According to PBE, BaMg2N2 (P-3m1, No. 164) has a mean atomic volume of 16.0 Å3/atom.
At the r2SCAN+rVV10 level, molybdic oxide (Cmcm, No. 63) shows a mean atomic volume of 13.9 Å3/atom. In the lab, MoO3 (Pnma) shows a volume of 12.69 Å³/atom (diffraction).
According to rev-vdW-DF2, Bi2OS2 (P4/nmm, No. 129) has a mean atomic volume of 22.0 Å3/atom.
At the r²SCAN level, NaAgBiO3 (Pnn2, No. 34) shows a mean atomic volume of 15.2 Å3/atom.